DFT results

rock-salt CaTe [Fm-3m] | DFT-HSE06 | calculated least direct gap 3.51 eV | calculated band gap with spin-orbit coupling 1.98 eV | calculated least direct gap with spin-orbit coupling 3.26 eV [experimental value: optical gap = 4.1 eV]
cubic VMnCs2Br6 [Fm-3m] | r2SCAN+U+rVV10 | effective density of valence states at 300 K 6.8e+20 per cm³ | distance to the next valence band of its spin 0.00 eV | distance to the valence top of the other spin 1.09 eV
cubic BiCo6Y12 [Im-3] | DFT-r2SCAN (remark: metallic, and in good metals electrons carry most of the heat) | bulk over shear modulus 1.76 | longitudinal sound speed 4.08 km/s | transverse sound speed 2.32 km/s | mean sound speed 2.58 km/s | Debye temperature 265 K | minimum lattice thermal conductivity 0.58 W/(m K)
monoclinic U3AgCs2S8 [Cm] | r2SCAN+rVV10 | electrons per atom (filled shells, Cs 5p) 6.0 | band centre from the Fermi level (filled shells, Cs 5p) -8.84 eV | electrons per atom (filled shells, Ag 4d) 9.8 | band centre from the Fermi level (filled shells, Ag 4d) -3.55 eV | electrons per atom (filled shells, U 6d) 2.4 | electrons per atom (filled shells, U 5f) 2.8
orthorhombic RuMgSi [Fmmm] | DFT-r2SCAN | mean Bader basin volume (Mg) 6.9 Å³ | mean Bader basin volume (Ru) 25.9 Å³ | mean Bader basin volume (Si) 17.4 Å³
triclinic CaPuO8Se2 [P-1] | DFT-HSE06 | calculated least direct gap 2.57 eV
tetragonal Cu4RhMg5 [P4/mmm] | DFT-r2SCAN | bulk modulus 84 GPa
BaMgIrIn2 [P4/mmm] | DFT-r2SCAN | field gradient Vzz (Ba) 0.79 ×10²¹ V/m² | field gradient's asymmetry (Ba) 0.00 | quadrupole coupling size (Ba) 4.52 MHz | highest NQR line (Ba) 2.26 MHz | field gradient Vzz (Mg) -4.77 ×10²¹ V/m² | field gradient's asymmetry (Mg) 0.00
CrSbS3 [Pnma] | r2SCAN+rVV10 | mean spins with what they induce (Cr) 3 μB
tetragonal Ru4BaSi4 [P42/n] | DFT-r2SCAN | interband ε2 (3 eV) 12 | interband ε2 (5 eV) 9.4
tetragonal LiAlBr4 (lithium aluminum bromide) [P-42c] | r2SCAN + SOC | valence spin splitting 0.00 meV | conduction spin splitting 0.00 meV
orthorhombic Tb2Se3 (terbium(III) selenide) [Pnma] | DFT-r2SCAN | distance to the next valence band 0.24 eV
Rh2Pt6Zn [P42/mnm] | DFT-r2SCAN | volume 14.7 Å³ per atom
rhombohedral In2CaN2 [R-3m] | DFT-r2SCAN | interband ε2 (0.5 eV) 8.4 | interband ε2 (0.75 eV) 6.1 | interband ε2 (1 eV) 5.2 | interband ε2 (1.25 eV) 5.4 | interband ε2 (1.5 eV) 6.5 | interband ε2 (2 eV) 11
trigonal ordered TlYTe1.5Se0.5 [P3m1] | r2SCAN+rVV10 | energy above hull 15 meV/atom | cohesive energy 4.27 eV/atom | density 6.66 g/cm³ | formation energy with spin-orbit coupling -1.280 eV/atom
orthorhombic Cu3PtY2 [Pmm2] | DFT-r2SCAN | states at the Fermi level 0.62 per eV per atom